Computed values

formula, symmetry, case, method, remark, result, expt.
PdSe, P63/mmc, uniaxial strain ε = +1% along [0001], r2SCAN meta-GGA, -, V/N 18.5 Å³ per atom, "unstrained PdSe (P42/mbc): volume = 19.50 Å³/atom (153 K, diffraction)"
ZrPtS4, P2/m, -1.6% (100) biaxial strain, HSE06 hybrid DFT, -, calculated electronic band gap 1.25 eV, -
SiCO4, P2, -2.4% (010) biaxial strain, DFT (PBEsol), -, V/N 9.3 Å³ per atom, -
δ-MoN, P63mc, -1% (0001) biaxial strain, DFT (PBEsol), -, V/N 9.7 Å³ per atom, unstrained MoN (P63mc): volume = 10.01 Å³/atom (diffraction)
Na5LiS6, Amm2, -, DFT (PBEsol), -, CBM effective mass 0.33 m_e, -
Cu2InScO4, P-31m, -, DFT (PBEsol), -, CBM effective mass 0.63 m_e, -
BiSb5Se9, -, "free-standing 2D crystal, uniaxial strain ε_yy = +0.8%, y in-plane and ⊥ shortest lattice vector", DFT (PBEsol), -, mean nearest-neighbour distance 2.818 angstrom; vertical distance between the top and bottom atoms 6.846 angstrom; min. Se–1NN distance 2.754 angstrom; longest Se–neighbour distance in the first coordination sphere 3.003 angstrom; lateral strain ε_lat (in-plane) -0.220 %, -
TiTe2, R3m, -, RPBE, doubtful: it includes the strain energy of another functional's geometry, ΔE_f -0.58 eV per atom, TiTe2 (P-3m1): formation enthalpy = -50.9 kcal/mol
ZrMoN2, P-6, -, SevenNet-l3i5 (machine-learned potential), -, K_0 261 GPa, -
ilmenite MgSnO3, -, at 2.5 gigapascals, HSE06@PBE, -, calculated electronic band gap 4.55 eV, "MgSnO3 (phase not stated): optical gap = 3.38 eV (film, direct allowed, spray-deposited from 1:1 Mg:Sn solution, annealed at 500 C, Tauc plot)"
In2AlPAs2, P3m1, -, DFT (PBE), -, ΔE_f -0.30 eV per atom, -
MoSeTe, -, free-standing 2D crystal, SevenNet-0 (machine-learned potential), -, ΔE_f -0.52 eV per atom, -
PrBiSe2Cl2, P4mm, -, PBE+D3(BJ), -, mass per unit volume 6.600 g/cm³; mean nearest-neighbour distance 2.824 angstrom; lattice parameter along the a axis 4.309 angstrom; c-axis lattice parameter 7.844 angstrom; average Se-site bond length (first coordination sphere) 3.042 angstrom, -
FeCo2Ni, P4mm, -, DFT (PBE), -, density of electronic states g(E) within roughly 0.2 eV on either side of the Fermi level 0.849 states/eV per atom; average v_F 3.330 10⁵ m/s; spin polarization near the Fermi level -61.00 %; maximum atom-resolved spin moment 2.630 μB; free-carrier plasma energy averaged over all directions 6.079 eV; unscreened plasma energy in the basal plane 6.312 eV, -
Pb4SeTe3, R-3m, -, rev-vdW-DF2, -, V/N 34.3 Å³ per atom, -
rock-salt ZrC, -, +0.8% (110) biaxial strain, r2SCAN meta-GGA, -, density of electronic states g(E) within roughly 0.2 eV on either side of the Fermi level 0.134 states/eV per atom; E_strain 2.611 meV per atom; average in-plane stress (tensile positive) 4.030 GPa, -
LiInO2, P4/nmm, -1.5% (001) biaxial strain, DFT-LDA, -, calculated electronic band gap 1.13 eV, "LiInO2 (I41/amd): optical gap = 4.0 eV (from a Tauc plot, at an unstated temperature, by diffuse reflectance, on a powder)"
WMoO6, -, "sheet, +2% biaxial strain in its plane", DFT (PBEsol), -, harmonic average of the effective mass of holes over crystal directions 1.244 m_e; E_strain 8.561 meV per atom; mean normal membrane stress (tension positive) 4.009 N/m, -
WSeTe, -, sheet, rev-vdW-DF2, -, calculated electronic band gap 1.38 eV, -
TlBiS2, P63/mmc, -, HSE06 hybrid DFT, -, calculated minimum direct band gap 0.878 eV, TlBiS2 (R-3m): band gap = 0.4 eV
AgCuBr2, P3m1, +0.5% (0001) biaxial strain, DFT (PBE), -, CBM effective mass 0.15 m_e, -
GeSi3O8, C2, -, r2SCAN meta-GGA, without LO-TO splitting, highest optical phonon frequency at Γ 1181 cm^-1, -
Li2RhAl, F-43m, -, PW91, -, V/N 13.5 Å³ per atom, volume = 13.57 Å³/atom (diffraction)
Ba3ZrTi2O9, Cmm2, +0.8% (100) biaxial strain, DFT (PBEsol), doubtful, harmonic average of the effective mass of holes over crystal directions 1.240 m_e, -
MoZr2N3, P-3m1, -, DFT (PBE), -, density of electronic states g(E) within roughly 0.2 eV on either side of the Fermi level 0.521 states/eV per atom, -
Bi2SbS3, P-3m1, at 1.5 gigapascals, DFT-LDA, -, lattice parameter along the a axis 4.374 angstrom; c-axis lattice parameter 8.147 angstrom; mass per unit volume 7.824 g/cm³; mean nearest-neighbour distance 2.858 angstrom; min. Sb–1NN distance 2.841 angstrom; longest Sb–neighbour distance in the first coordination sphere 2.841 angstrom, -
K2PbO3, Cmcm, -, DFT (PBEsol), -, mass per unit volume 4.963 g/cm³; mean nearest-neighbour distance 2.253 angstrom; lattice parameter along the a axis 10.46 angstrom; lattice constant b 7.129 angstrom; c-axis lattice parameter 5.987 angstrom; average K-site bond length (5 nearest neighbors) 2.796 angstrom, -
Sc4InN5, R-3m, -, DFT (PBEsol), -, V/N 11.5 Å³ per atom, -
Co3NiGeSi3, R3, "+2% biaxial strain in the (0001) plane, other dimensions held", GFN1-xTB (tight binding), -, E_strain 10.67 meV per atom; average in-plane stress (tensile positive) 6.611 GPa, -
L12 MgAg3, -, -, PET-MAD-S 1.6 (machine-learned potential), -, V/N 17.6 Å³ per atom, volume = 17.34 Å³/atom (diffraction)
MgPb, P4/mmm, +1.2% biaxial strain in the (001) plane, DFT-LDA, doubtful; without LO-TO splitting, highest optical phonon frequency at Γ 168 cm^-1, -
LaYAl2O6, I-42m, -, revPBE, doubtful: it includes the strain energy of another functional's geometry, ΔE_f -3.07 eV per atom, -